N12-SX predicts that CaMg2NSb in P4/mmm, no. 123 has a theoretical E_g of 0.44 eV.
PBEsol+DMFT predicts that Mo2SiGe in P2/m, no. 10 has a largest long-lived d-shell local moment in the paramagnetic state of 0.179 μ_B, an instantaneous d-shell moment (maximum over sites) of 1.744 μ_B and a quasiparticle mass enhancement of 1.139.
PBEsol predicts that TiSiO4 in Cmmm, no. 65 has a formation energy of -2.93 eV per atom.
SOGGA predicts that AuGeSb in P3m1, no. 156 has a formation energy of 0.00 eV per atom.
LDA+U predicts that RbLiCdF6 in P312 (remark: doubtful: a missing or small moment may come from starting with too little spin, or none) has a theoretical E_g of 0.00 eV.
r²SCAN+SOC gives BaAl2Sn3 in P6/mmm a formation energy of -0.11 eV per atom.
SCAN predicts that BaIrF6 in R-3m, no. 166 (remark: doubtful: it includes the strain energy of another functional's geometry) has a formation energy of -2.69 eV per atom.
r²SCAN gives TiRh3 in R-3m, no. 166 a unit-cell edge length a of 5.403 Å, a lattice parameter c of 6.616 Å, a mass density of 10.62 g/cm³, an avg. NN distance r_NN of 2.701 Å and a mean interatomic distance between titanium and its 12 nearest neighbouring atoms of 2.701 Å. In experiments on TiRh3 (Pm-3m), the density is 10.51 g/cm³.
r²SCAN0 gives Ge3Si in Pmma (-3% biaxial strain in the (010) plane) (remark: doubtful) a theoretical E_g of 1.26 eV.
HISS gives CaZnSe2 in R-3m a theoretical direct gap E_g,dir of 3.200 eV, a m_h* (harmonic average over directions) of 0.410 mₑ, a second-order elastic constant C11 of 95.25 GPa, a second-order elastic constant C12 of 60.82 GPa, a second-order elastic constant C13 of 39.70 GPa and a second-order elastic constant C33 of 117.3 GPa.
HSE06 gives Rh7Co in Fm-3m, no. 225 (remark: not the ground state) a theoretical E_g of 0.00 eV.
HSE06 predicts that TaNbCN in Imm2, no. 44 has a density of states within about 0.2 eV of the Fermi energy of 0.500 states/eV per atom and a mean carrier speed at the Fermi energy of 3.483 10⁵ m/s.
r²SCAN gives HgS in P42/mnm, no. 136 a formation energy of -0.20 eV per atom. As measured, HgS (α, P3121) has a formation enthalpy of -58 kJ/mol.
SG4 predicts that Nb2Ni3RhAl6 in I4mm, no. 107 has a theoretical E_g of 0.00 eV.
SevenNet-0 (machine-learned potential) predicts that Mg4SiGeO8 in I-4, no. 82 has a bulk modulus K of 94 GPa.
r²SCAN predicts that MoCu3 in Pmmm, no. 47 has a lowest ω_opt(Γ) (< 0 if imaginary) of 89.84 cm^-1.
SOGGA gives Cs2CdCl2Br2 in I4/mmm, no. 139 an ε_s of 7.9.
PBEsol predicts that NaHS in I4/m (+2.4% biaxial strain in the (001) plane) has an ε_s of 11.0.
HSE06 gives Al5PBi2Sb2 in R3m, no. 160 (remark: doubtful: it includes the strain energy of another functional's geometry) a formation energy of -0.20 eV per atom.
r²SCAN predicts that HfRhPtAl in I-4m2, no. 119 (remark: doubtful) has an unscreened plasma energy in the basal plane of 1.949 eV, a ħω_p,c of 3.607 eV and a basal-plane ρλ of 65.60 10⁻¹⁶ Ω m².
HSE06+D3(BJ) gives Cu2Bi2O2SSe in P4mm, no. 99 (+1.2% [001] uniaxial strain) a volume of 15.9 Å³ per atom.
r²SCAN gives ε-Ti2N in P42/mnm (+1.5% uniaxial strain along [110]) a volume of 12.4 Å³ per atom. When unstrained Ti2N (P42/mnm) is measured, the volume is 12.37 Å³/atom (diffraction).
HSE06 gives In3GaP4 in P3m1, no. 156 a theoretical direct gap E_g,dir of 1.311 eV. Measurements on In0.75Ga0.25P (P63mc) find a band gap of 1.6 eV (nanostructure, 10 K, photoluminescence assigned to band-to-band emission).
WC predicts that RbSnP in R3m, no. 160 has a m_h* (harmonic average over directions) of 0.256 mₑ.